DFT results

## trigonal Pd2ZrO6 [P-31m, no. 162], substitutional Pt on the Pd site, 1/6 substitution
r2SCAN results
substitution energy: -0.49 eV

## triclinic Al7Cu [P1, no. 1], neutral Al vacancy (next to 8 Al and 4 Cu), 32-atom simulation cell
r2SCAN results
mean outward shift of the defect site's first shell of neighbours: -0.044 Å
largest shift of a host atom: 0.218 Å

## CuAu5, (010) surface slab, ~8 Å thick ({11-20} of the parent hexagonal lattice), outermost Au replaced by Pd
optPBE-vdW results
work function: 5.09 eV

## (001) cubic IrSbTe surface [P213, no. 198], 12.8 Å thick
PBEsol results
ionization energy: 4.85 eV

## MgTe [R-3m], Bi substituting for Mg, 1 in 14
PET-OMat-S+D3(BJ) (machine-learned potential) results
substitution energy: 2.56 eV

## tetragonal ZnCd2MgSe4 [P-42m, no. 111]
HSE06 results
calculated widest gap near the Fermi level: 2.141 eV
calculated gap between filled and empty levels: 2.141 eV

## orthorhombic Hg2CdSTe2 [Imm2, no. 44]
HSE06 results
calculated band gap: 0.32 eV

## BaAu8Cu4 [C2/m], neutral Au vacancy (14-fold site), 26-atom cell, from the pure elements
PET-MAD-S 1.6 (machine-learned potential) results
formation energy: 0.44 eV

## (010) monoclinic Zn3Cd2S5 surface [Cm, no. 8], 3.9 Å thick
PBEsol results
electron affinity: 3.58 eV

## TaMoN2 [P-3m1]
HSE06 results
density of states within about 0.2 eV of the Fermi level: 0.331 states/eV per atom
mean Fermi velocity: 7.263 10⁵ m/s

## monoclinic BiAu4Ca2Ba2Sb3 [Cm, no. 8]
r2SCAN results
volume: 28.6 Å³/atom

## (110) tetragonal AlAu2Ti surface [P4/mmm, no. 123], 8.6 Å thick
r²SCAN+rVV10 results
remark: doubtful
density of states within about 0.2 eV of the Fermi level: 0.523 states/eV per atom
spin polarisation near the Fermi level: 41.39 %

## (10-11) rhombohedral HfMgO3 surface [R-3, no. 148], 13.1 Å thick
HSEsol results
ionization energy: 7.39 eV

## NaAsS2 [C2/c], (001) surface, 13.7 Å film
HSE06 results
calculated band gap: 1.95 eV
measured: bulk NaAsS2 (P21/c): band gap 2.23 eV

## orthorhombic MoTiSiGe [Pmm2, no. 25], substitutional Al on the Ge site, 1/8 substitution
HSE06 results
density of states within about 0.4 eV of the Fermi level: 0.422 states/eV per atom

## SrCa3Sn4O12 [Pm]
PBEsol results
calculated widest gap near the Fermi level: 2.393 eV
calculated gap between filled and empty levels: 2.393 eV

## (100) monoclinic Bi3Sb2Te2 surface [C2/m, no. 12], 7.2 Å thick
MVS results
remark: doubtful
work function: 3.64 eV

## (11-20) trigonal ZnPd2Mg6 surface [P-3m1, no. 164], 9.2 Å thick
HSE06 results
remark: doubtful
density of states within about 0.2 eV of the Fermi level: 0.321 states/eV per atom

## (100) tetragonal InAuNi2 surface [I-4m2, no. 119], 7.6 Å thick
LDA results
remark: doubtful: it includes the strain energy of another functional's geometry
surface energy: 2.04 J/m2

## monoclinic Zn2MgSe2S [Cm, no. 8]
r²SCAN+D3(BJ) results
calculated band gap: 2.51 eV

## BiAsSe3, neutral Se vacancy (next to 3 As) in a sheet, 45-atom simulation cell
HSE06 results
remark: doubtful
work function: 4.41 eV

## cubic CdSe [Fm-3m, no. 225], substitutional Zr on the Cd site, 1/27 substitution
r2SCAN results
substitution energy: -2.18 eV

## tetragonal Al5Ni2Co3 [P4/mmm, no. 123]
PBEsol results
density of states within about 0.2 eV of the Fermi level: 0.452 states/eV per atom

## orthorhombic HgMgSi2As4 [Ama2, no. 40]
r2SCAN results
shear modulus (Hill average): 27.27 GPa
Young's modulus (Hill average): 71.21 GPa
Poisson's ratio (Hill average): 0.306
longitudinal speed of sound in a polycrystal: 4.406 km/s
transverse speed of sound in a polycrystal: 2.331 km/s
elastic Debye temperature: 268.8 K

## orthorhombic SnCsF3 [Pnma, no. 62], neutral F vacancy (site 1 of 3), 40-atom supercell, referenced to the pure elements
r²SCAN+D3(BJ)-ATM results
remark: doubtful: it includes the strain energy of another functional's geometry
formation energy: 5.30 eV

## triclinic RuMo2Te4 [P-1, no. 2]
PBEsol results
lowest optical phonon at the zone centre (negative if imaginary): 69.17 cm⁻¹

## (010) monoclinic Sc6O5 surface [C2/m, no. 12], 9.4 Å thick
r2SCAN results
surface energy: 1.62 J/m2

## Sr3Fe2PbO9 [P-3m1]
PBEsol+DMFT results
largest lasting moment of a d shell in the paramagnet: 3.762 μB
largest instantaneous moment of a d shell: 3.922 μB

## SnSO [P213]
HSE06 results
calculated band gap: 0.94 eV

## monoclinic Al2CuPt2Ti [P2/m, no. 10], neutral Al vacancy (next to 2 Al, 2 Cu, 4 Pt and 2 Ti), 36-atom simulation cell
PBEsol results
density of states within about 0.4 eV of the Fermi level: 0.515 states/eV per atom

## Ti4GaC2As [P-6m2], (11-20) surface, 6.2 Å film
r2SCAN results
calculated band gap: 0.00 eV

## corundum-type V2O3 [R-3c, no. 167], substitutional Hf on the vanadium site, 1/16 substitution
PBEsol results
remark: doubtful: two programs disagree under PBEsol
substitution energy: -1.50 eV